DFT results

PBEsol predicts that AgCuNi₇Sn₃ (Imm2) has an average volume per atom of 13 Å^3/atom.
PET-MAD-S 1.6 (machine-learned potential) gives N-niobia an average volume per atom of 14 Å^3/atom. Measurements on Nb2O5 (C2/c) find a volume of 11.91 Å³/atom (diffraction).
r²SCAN predicts that As₃Fe₂Pt₂SbZr₄ (C2) (-3% isotropic strain within the (100) plane) has an average volume per atom of 18 Å^3/atom.
PBEsol predicts that B20 manganese monogermanide has an average volume per atom of 13 Å^3/atom.